Formula; Space group; Case; lab value; Method; Remark; Computed VBM–CBM gap [eV]
Ge1 O4 Si1; Cmmm, #65; constrained to the SnSiO4 lattice; -; GW (G₀W₀@PBEsol); -; 3.0
S1 Se1 Sn1; Cm, #8; -; S1 Se1 Sn1 (alloy, P-3m1): band gap = 1.59 eV (nanostructure, diffuse reflectance); r2SCAN+rVV10; -; 1.0
Al1 B3 N4; Pmm2, #25; under 1 GPa pressure; -; DFT-LDA; -; 2.8
Be2 Hg1 S6 Zn3; P3m1, #156; -; -; HSE06@PBE; -; 1.9
Al2 As1 In1 Sb2; Cm, #8; -; -; HSE06@PBE; -; 1.2
Nb1 O2 Se2 Y1; P-4m2, #115; -; -; DFT (PBE); doubtful: the gap is so narrow that the bands may be crossed or inverted; 0.1
ThRh2Si2; I4/mmm; -; -; PBEsol+SOC; -; 0.0
Sn2O3; Cmcm; -; -; HSE06@PBE; -; 2.5
Mo1 Nb1; Cmmm, #65; sheared by +2.25% between the [010] and [100] axes; -; DFT-LDA; -; 0.0
C2 Si1 Sn3; P3m1, #156; under 0.5 GPa pressure; -; DFT-LDA; -; 0.0
K1 La1 Nb1 O6 Sn1; F-43m, #216; under 2.5 GPa pressure; -; AM05; -; 0.0
Hf1 Se8 Sn1 Zr2; I-4, #82; -; -; DFT (PBEsol); -; 0.4
Ge1 La2 O7 Si1; Cm, #8; -; -; mBJ; -; 5.2
Ba1 O6 Pb1 Sn1 Ti1; F-43m, #216; -; -; DFT (PBE); -; 2.7
A-type Gd2O3; -; -; Gd2O3 (Ia-3): band gap = 5.3 eV (approximate); HSE06 hybrid DFT; doubtful: the k-points may have missed a band edge, or a crossing of bands; 5.6
Ba2 O6 Sn1 Zr1; P4/mmm, #123; -; BaZr0.5Sn0.5O3 (alloy, Pm-3m): band gap = 4.2 eV (UV-vis diffuse reflectance at room temperature); GW (G₀W₀@PBE); -; 5.1
S4 Sn1 Ti1; -; two-dimensional structure; -; DFT (PBE); -; 0.0
Li2CuTeS3I; Cm; -; -; GLLB-SC; -; 2.2
N1 Ti1; -; (111)-plane biaxial strain: +2.4%; unstrained N1 Ti1 (rock-salt (B1), Fm-3m): band gap = 0 eV (a metal, no gap); DFT (PBE); -; 0.0
2H-WS2; -; -; band gap = 1.49 eV (scanning tunnelling spectroscopy); GW (G₀W₀@LDA); -; 1.5
NbMo2; P-3m1; -; -; DFT-LDA; -; 0.0
Ge3 Si1; R-3m, #166; (0001)-plane biaxial strain: +2%; -; rev-vdW-DF2; -; 0.0
P4S5; P21/m; +0.75% uniaxial strain along [001]; -; PBE0; -; 4.1
Bi1 Na2 Nb1 O6; R3, #146; -; -; HSE06 hybrid DFT; -; 2.5
Nb2TaCo3; Cm; -; -; r2SCAN meta-GGA; -; 0.0
Al2 B1 P3; P3m1, #156; constrained to the Ga2BP3 lattice; -; HSE06 hybrid DFT; -; 1.8
Ag1 Na1 Nb2 O6; R3, #146; -; -; WC; -; 1.8
CoNiSi2; Pmc21; +1.5% biaxial strain in the (010) plane; -; DFT (PBEsol); -; 0.0
AgInPBr; P2/m; -; -; DFT (PBEsol); -; 0.0
WZ GaAs; -; -; GaAs (phase not stated): band gap = 1.4 eV (cesiated surface); DFT (PBE); -; 0.5
Cu6GaGe; Pmm2; -; -; PBEsol+D3(BJ); -; 0.0
I2 La1 N2 Sb1; Pmm2, #25; under 2 GPa pressure; -; vdW-DF; -; 0.0